Compound, Space group, System, Method, Remark, Result, experimental value
K2SbO3F, I4mm, -, AM05, -, theoretical lowest direct bandgap 1.557 eV, -
ordered Hf0.75Ti0.25C, Pm-3m, -, HSE03, -, density of states within about 0.2 eV of the Fermi energy 0.069 states/eV per atom, -
ordered BiSbSTe1.5Se0.5, Cm, -, optB86b-vdW, doubtful, reciprocal of the direction-averaged inverse hole effective mass 0.270 m_0, -
Cd3S2Se, C2/c, -, r2SCAN meta-GGA, without LO-TO splitting, highest-frequency Γ mode without LO–TO splitting 261 cm⁻¹, -
chalcopyrite silver indium sulfide, -, [100] axis strained uniaxially by +2%, r2SCAN meta-GGA, without LO-TO splitting, highest-frequency Γ mode without LO–TO splitting 323 cm⁻¹, -
Sr2Ag2CoO2S2, I4/mmm, -, DFT (PBEsol), -, bulk modulus B_0 83 GPa, -
CuAsSe, P-3m1, -, PET-MAD-S 1.6 (machine-learned potential), -, lowest optical phonon frequency at Γ (imaginary shown as negative) 41.16 cm⁻¹, -
tantalum diboride, R-3m, -, r2SCAN meta-GGA, -, density of states within about 0.2 eV of the Fermi energy 0.365 states/eV per atom; average electron speed at the Fermi level 6.226 10⁵ m/s; VRH shear modulus G 190.8 GPa; Young's modulus (Voigt–Reuss–Hill average) 461.2 GPa; elastic stiffness constant C11 451.0 GPa; elastic stiffness constant C12 149.6 GPa, "TaB2 (P6/mmm): shear modulus 228 GPa (powder), Young's modulus 478 GPa (ceramic, 298 K, extrapolated to zero porosity)"
Ag2ZrP2, P-3m1, -, MS2, -, theoretical energy gap 0.00 eV, -
MoGe2C3, P3m1, -, OFR2, -, density of states within about 0.2 eV of the Fermi energy 0.213 states/eV per atom, -
Th2As2Se, P-3m1, -, r2SCAN meta-GGA, doubtful, static dielectric constant ε_0 39.1, -
monoclinic indium tantalate, -, [100]–[010] shear strain: +4.5%, MACE-MPA-0 (machine-learned potential), -, strain energy E_s 4.188 meV per atom; shearing stress 2.442 GPa, -
Ti4PdHg, P4/mmm, -, WC, -, theoretical energy gap 0.00 eV, -
V3Te2, I4/mmm, -, rVV10, -, density of states within about 0.2 eV of the Fermi energy 0.803 states/eV per atom; VRH shear modulus G 25.91 GPa; Young's modulus (Voigt–Reuss–Hill average) 67.76 GPa; elastic stiffness constant C11 155.3 GPa; elastic stiffness constant C12 68.40 GPa; elastic stiffness constant C13 19.30 GPa, -
BaRuTe, P-6m2, -, optB86b-vdW, -, density of states within about 0.2 eV of the Fermi energy 1.181 states/eV per atom, -
CaCd2Zn2Te5, R3m, [0001] axis strained uniaxially by -0.75%, r2SCAN meta-GGA, -, strain energy E_s 0.354 meV per atom; stress along the uniaxial loading direction (positive for tension) -0.442 GPa, -
ordered In0.5Ga0.5P0.5Sb0.5, R3m, -, SG4, -, density of states within about 0.2 eV of the Fermi energy 0.081 states/eV per atom, -
β-cristobalite-type germanium dioxide, I-42d, (001)-plane biaxial strain: +1%, r2SCAN meta-GGA, -, lattice parameter a 5.109 angstrom; lattice parameter c 7.468 angstrom; density 3.566 g/cm³; average nearest-neighbor distance 1.749 angstrom; min. O–1NN distance 1.749 angstrom; distance from oxygen to the furthest atom in its first coordination sphere 1.749 angstrom, "unstrained GeO2 (α, tetragonal, P42/mnm): density 6.239 g/cm³ (293 K)"
zinc silicon arsenide, Pna21, -, PET-MAD-S 1.6 (machine-learned potential), -, volume per atom 21.6 Å³ per atom, -
Pb2SnCdSe4, Pm, -, r2SCAN meta-GGA, -, volume per atom 31.9 Å³ per atom, -
ordered In0.5Al0.5P0.75Sb0.25, R3m, -, HSE06 hybrid DFT, -, volume per atom 25.1 Å³ per atom, -
Zr2AgZn, P4/mmm, -, AM05, -, heat of formation -0.16 eV per atom, -
Si2CGe, P-4m2, -, r2SCAN meta-GGA, -, theoretical energy gap 0.00 eV, -
L12 titanium trialuminide, Pm-3m, (001)-plane biaxial strain: +1%, DFT (PBEsol), -, theoretical energy gap 0.00 eV, "unstrained TiAl3 (phase not stated): band gap 0 eV (metallic, no gap)"